HSE06@PBE run on matlockite-type SrFCl [P4/nmm] finished: calculated widest gap near the Fermi level = 7.372 eV, calculated gap between filled and empty levels = 7.372 eV
PBE+D3(BJ) run on trigonal HfS₄Zr [P3̄m1], I-on-S substitution (I_S) (site 3 of 4), 1 in 24 (remark: doubtful: the moment doesn't fit the electron count, so bands are partly filled on this k-mesh) finished: calculated widest gap near the Fermi level = 0.582 eV, calculated gap between filled and empty levels = 0.000 eV
HSE06@PBE run on CuAu-ordered AsGa₂P, neutral O in an interstitial position (Oᵢ), 32-atom cell finished: calculated widest gap near the Fermi level = 1.910 eV, calculated gap between filled and empty levels = 1.910 eV [experiment: undoped AsGa2P (alloy, F-43m): band gap 2.0 eV (300 K)]
HSE06@PBE run on tetragonal BrHSr [P4/nmm], neutral H vacancy (V_H), 24-atom cell finished: calculated widest gap near the Fermi level = 3.054 eV, calculated gap between filled and empty levels = 1.562 eV, net spin moment of the cell = 1 μB, largest spin moment on one atom = 0.037 μB
DFT (r2SCAN) run on ScInN2 [P2/m] finished: calculated widest gap near the Fermi level = 2.005 eV, calculated gap between filled and empty levels = 2.005 eV
r2SCAN0 run on trigonal Cd₃MgS₆Zn₂ [P3m1] finished: calculated widest gap near the Fermi level = 3.369 eV, calculated gap between filled and empty levels = 3.369 eV
BLYP run on trigonal GaIn₅N₆ [P31m], Pb-on-In substitution (Pb_In) (site 2 of 2), 1 in 15 finished: calculated widest gap near the Fermi level = 0.286 eV, calculated gap between filled and empty levels = 0.000 eV
hybrid DFT (HSE06) run on PtSe₂, ultrathin sheet finished: calculated widest gap near the Fermi level = 2.005 eV, calculated gap between filled and empty levels = 2.005 eV